DFT results

According to r2SCANh, trigonal SrGa$_2$O$_3$S (space group P-31c) has a net magnetization of 0.00 μ_B/atom.
According to r2SCAN+rVV10, tetragonal FeSnAs (space group P4/nmm) (remark: the magnetic order is undecided) has a net magnetization of 0.86 μ_B/atom.
According to r2SCAN+U+rVV10, triclinic InCrBr$_7$ (space group P-1) (remark: the magnetic order is undecided) has a net magnetization of 0.33 μ_B/atom.
At the r2SCAN+rVV10 level, monoclinic Pt$_3$Se$_2$ (space group P2$_1$/c) shows a net magnetization of 0.00 μ_B/atom.
At the r2SCAN level, KTcO3 (space group Pm-3m) shows a net magnetization of 0.00 μ_B/atom.
According to r2SCAN, Pd3B2 (space group Pmn21) has a net magnetization of 0.00 μ_B/atom.
According to r2SCAN+rVV10, tetragonal MgGe$_2$Bi$_2$ (space group I4$_1$/amd) has a net magnetization of 0.00 μ_B/atom.
According to r2SCAN+rVV10, orthorhombic BiS$_2$ (space group Cmc2$_1$) has a net magnetization of 0.00 μ_B/atom.
According to r2SCAN+U+rVV10, CoSbO2(PO4) (space group P2/c) has a net magnetization of 0.00 μ_B/atom.
According to r2SCAN+rVV10, monoclinic BiIn$_3$Te$_6$ (space group P2$_1$/m) has a net magnetization of 0.00 μ_B/atom.
At the r2SCAN level, monoclinic Co$_2$Zr$_2$TaN$_5$ (space group P2$_1$/m) shows a net magnetization of 0.00 μ_B/atom.
According to r2SCAN, NaAgFe2S4 (space group Pc) has a net magnetization of 0.00 μ_B/atom.
Measurements on Co2FeGa (Fm-3m) find a saturation moment per atom of 1.292 μB. According to PBEsol, Heusler Co$_2$FeGa has a net magnetization of 1.25 μ_B/atom.
At the r2SCAN level, monoclinic Ba$_4$CuInBi$_4$ (space group Pm) shows a net magnetization of 0.00 μ_B/atom.
At the r2SCAN level, tetragonal GeRu$_2$O$_6$ (space group P-42$_1$m) shows a net magnetization of 0.00 μ_B/atom.
At the r2SCAN+U level, monoclinic TiGeMoO$_6$ (space group Pc) shows a net magnetization of 0.00 μ_B/atom.
At the r2SCAN+U level, triclinic Cu$_5$MnO$_4$ (space group P-1) shows a net magnetization of 0.00 μ_B/atom.
At the r2SCAN+rVV10 level, trigonal Ge$_2$Bi$_5$ (space group P-3m1) shows a net magnetization of 0.00 μ_B/atom.
At the r2SCAN level, orthorhombic Sc$_2$Zr$_2$O$_7$ (space group Amm2) shows a net magnetization of 0.00 μ_B/atom.
At the r2SCAN+U level, monoclinic FeMoF$_6$ (space group P2/c) shows a net magnetization of 0.25 μ_B/atom.
According to r2SCAN, tetragonal Sr$_2$TaMoO$_6$ (space group I4/m) has a net magnetization of 0.00 μ_B/atom.
At the r2SCAN level, trigonal ZrB$_3$ (space group P-3m1) shows a net magnetization of 0.00 μ_B/atom.
According to r2SCAN, SrCu2Sn2Bi4 (space group P1) has a net magnetization of 0.00 μ_B/atom.
According to r2SCAN, L12 NiPt3 (space group Pm-3m) has a net magnetization of 0.00 μ_B/atom.
At the r2SCAN+rVV10 level, Sn3As4 (space group P-3m1) shows a net magnetization of 0.00 μ_B/atom.
At the r2SCAN level, cubic Hf$_{20}$Zr$_6$CoC$_{27}$ (space group Fm-3m) shows a net magnetization of 0.00 μ_B/atom.
According to r2SCAN+rVV10, Cu2RuTe3 (space group R-3m) has a net magnetization of 0.00 μ_B/atom.
According to r2SCAN+rVV10, orthorhombic Hf$_6$AlP$_2$ (space group Ibam) has a net magnetization of 0.00 μ_B/atom.
At the r2SCAN+U level, triclinic Li$_2$RuWO$_6$ (space group P1) shows a net magnetization of 0.00 μ_B/atom.
At the r2SCAN+rVV10 level, orthorhombic PAt$_3$O$_4$ (space group Cccm) shows a net magnetization of 0.00 μ_B/atom.
At the r2SCAN level, orthorhombic Cu$_4$IrO$_4$ (space group Pmmm) shows a net magnetization of 0.00 μ_B/atom.
At the r2SCAN level, Cs4RbAu4 (space group I4/m) (remark: the magnetic order is undecided) shows a net magnetization of 0.07 μ_B/atom.